formula; symmetry; system; measured; method; remark; result
CaZn4Te5 (calcium zinc telluride); I-4m2; -; -; LDA; -; computed smallest direct gap 1.201 eV
C6H4ClNO2; P1; at 1 GPa; -; r2SCAN+D3(BJ); -; computed smallest direct gap 3.597 eV
ordered MgZnSn0.5Si0.5O4; C2/m; -; -; PBEsol; -; computed smallest direct gap 2.564 eV
BiGaSe3 (bismuth gallium selenide); R3m; -; -; TASK; -; computed smallest direct gap 1.428 eV
CsO3Br; R3m; -; -; HSE06; -; computed smallest direct gap 5.875 eV
Li3TaSe2Te2; Cmm2; +1.5% uniaxial strain along [010]; -; HSE06; -; computed smallest direct gap 3.104 eV
ordered Mg0.25Zn0.75S0.5Te0.5; C2; -0.8% [100] uniaxial strain; -; HSE06; -; "computed smallest direct gap 2.604 eV; energy relative to the unstrained cell 0.275 meV/atom; uniaxial stress, positive in tension -0.439 GPa"
ordered In0.25Ga0.25Al0.5N; I-42m; (001) in-plane biaxial strain of +2.4%; -; HSE03; -; computed smallest direct gap 2.842 eV
Cs4Sn3PbSb4; P3m1; -2.4% biaxial strain in the (10-10) plane; -; evGW@r2SCAN; -; computed smallest direct gap 0.395 eV
HgGa4Sb4Te; R3m; -2% uniaxial strain along [11-20]; -; B3PW91; doubtful: differences from other cells or methods may come from unequal k-meshes, smearings or other settings; computed smallest direct gap 0.729 eV
Au2HgCl2Br2; C2; -; -; LAK; -; computed smallest direct gap 2.248 eV
Cs2CaH2F2; I4/mmm; at 2 GPa; -; optB88-vdW; -; computed smallest direct gap 3.620 eV
tetragonal potassium niobate; -; -2% [001] uniaxial strain; -; HSE06; -; computed smallest direct gap 3.849 eV
CdZn3S4; Amm2; +1.6% biaxial strain in the (001) plane; Cd0.25Zn0.75S (alloy, P63mc): band gap = 3.2 eV (film, optical absorption); B3LYP; -; computed smallest direct gap 3.089 eV
Pb4SnTe5 (lead tin telluride); R-3m; (0001) in-plane biaxial strain of -2%; Pb0.8Sn0.2Te (alloy, Fm-3m): band gap = 0.21 eV (300 K, p-type, near-surface region, from extrapolation of capacitance curve, electrolyte capacitance-voltage); HSEsol; -; computed smallest direct gap 0.806 eV
ordered Cd0.25Zn0.75S0.75Te0.25; P3m1; -; -; r2SCAN0; -; computed smallest direct gap 2.085 eV